Simulation summary

crystal, space group, case, method, remark, result, expt.
Mg2Fe3Si3N8, P1, -, r²SCAN, -, maximum local magnetic moment 3.38 Bohr magnetons; saturation magnetic polarisation Js 0.27 T; abs((N_↑ − N_↓)/(N_↑ + N_↓)) at EF 100 %; energy of the lowest non-ferromagnetic order relative to the ferromagnetic state -242 meV per magnetic atom, -
Y2Zr2O7, Ama2, -, r²SCAN, without LO-TO splitting, ω_max(Γ) 793 cm^-1, -
GaS, R-3m, -, HSEsol, -, calculated minimum direct energy gap 2.77 eV; density 3.80 g cm⁻³; energy relative to the most stable decomposition products 6 meV atom⁻¹, "GaS (3-layer polytype, R-3m): band gap = 2.55 eV (film, room-temperature photoluminescence); GaS (hexagonal, P63/mmc): density = 3.75 g/cm³"
CuCrS2, R3m, -, r²SCAN+rVV10, -, ΔHf -0.78 eV per atom, -
ordered Mg0.25Cd0.75Ag, Im-3m, -, r²SCAN, -, √⟨v_F²⟩ 14.18 10⁵ m/s, -
(011) Rb5Ge2H4 surface, P-1, -, r²SCAN, -, E_vac − EF 2.02 eV, -
LiNbO3, R3, -, HSE, without LO-TO splitting, ω_max(Γ) 903 cm^-1, "LiNbO3 (R-3): highest zone-centre phonon = 738 cm⁻¹ (powder, Raman scattering)"
Y2RhTa3O6F12, P-3, -, r²SCAN+rVV10, -, density 5.51 g cm⁻³; energy relative to the most stable decomposition products 105 meV atom⁻¹; cohesive energy 6.17 eV per atom, -
Zn3BeSi2O8, R3, -, r²SCAN, -, rigidity modulus 46 GPa; Young's modulus (Y) 125 GPa, -
MgAl2SiP4, Pmn21, -, HSE, -, calculated energy band gap 2.44 eV, -
(010) Be2GeO4 surface, Pnma, -, r²SCAN, -, surface energy per unit area 1.00 J/m2, -
Si7Se12S2, Ibam, -, "Meep, on r²SCAN with the gap of HSE06", -, extinction ratio of the wire grid at 193 nm 31.4 dB; wire grid polarizer transmission (193 nm) 27 %, -
chalcopyrite ZnGeAs2, -, -, evGW0 from r²SCAN, -, minimum direct band gap (evGW0) 1.11 eV, "band gap = 1.15 eV (chalcopyrite, 300 K)"
Ca2LaN2, R-3m, (0001) surface, r²SCAN+rVV10, -, E_vac − EF 3.52 eV, -
Ca3SbO, Pm-3m, spin-orbit: if heavy, "Eliashberg theory (on r²SCAN's linear response, with PBEsol's spin-orbit correction)", -, "isotropic Eliashberg Tc (r2SCAN, SOC-corrected where applicable) 0.2 K; anisotropic Eliashberg Tc (r2SCAN, with any spin-orbit correction) 0.3 K; electron-phonon coupling constant λ 0.39; logarithmically averaged phonon energy ħω_log 17.0 meV; Sommerfeld coefficient γ (r2SCAN, SOC-corrected where applicable) 8.67 mJ/(mol K²); defect-free London length λL calculated with r2SCAN, including the spin-orbit correction if any 67 nm", -
NaPrSnS3, P3m1, -, r²SCAN+rVV10, -, density 4.20 g cm⁻³; energy relative to the most stable decomposition products 55 meV atom⁻¹, -
TlSn2AsTe2, P-3m1, spin-orbit: if heavy, "Eliashberg theory (on r²SCAN's linear response, with PBEsol's spin-orbit correction)", -, "coherence length ξ of the defect-free superconductor from r2SCAN, with any correction for spin-orbit interaction 80 nm; relative width of the superconducting gap distribution on the Fermi surface in r2SCAN, with any spin-orbit coupling correction 18 %; λ⟨ω²⟩ (r2SCAN, with any SOC correction) 91 meV²", -
ordered CdSb0.5As0.5, P212121, temperature: 300, r²SCAN+rVV10, -, κL along c at 300 K (r2SCAN-BTE) 1.10 W m⁻¹ K⁻¹, -
Hf6CN, P-31c, (2-1-12) surface, r²SCAN, -, surface energy per unit area 2.13 J/m2, -
Si2Te3, R3, -, HSE, -, calculated minimum direct energy gap 2.59 eV; calculated electronic band gap Eg with SOC included 2.40 eV; density 3.09 g cm⁻³; energy relative to the most stable decomposition products 8 meV atom⁻¹, "Si2Te3 (hexagonal, P-31c): band gap = 1.89 eV, density = 4.5 g/cm³"
antiperovskite Li3HTe, -, "temperature: 900, bands: hse06, carriers: holes, doping: 19", "AMSET without the carriers' screening of phonons (r²SCAN's bands fitted to HSE06's, with spin-orbit coupling)", -, p-type carrier mobility at 900 K computed with AMSET 11 cm2/V·s; AMSET hole mobility along the second-best axis at 900 K 11 cm2/V·s; Fröhlich scattering fraction for holes in the impurity-free crystal at 900 K 96 %; hole POP scattering rate at 900 K (undoped crystal) 380.3 per ps; AMSET carrier mobility at a p-type doping level of 10¹⁹ cm⁻³ and T = 900 K 11 cm2/V·s; AMSET electrical conductivity at 900 K for a hole concentration of 10¹⁹ cm⁻³ 17 S/cm, -
MgCdGe2As4, I-4, -, r²SCAN+rVV10, -, compression modulus 63 GPa, -
AcZrNbO6, P2/m, -, PBE0, -, ΔHf -3.36 eV per atom, -
CdTe, -, -, HSE, -, calculated energy band gap 1.49 eV, "band gap = 1.44 eV (β, 300 K)"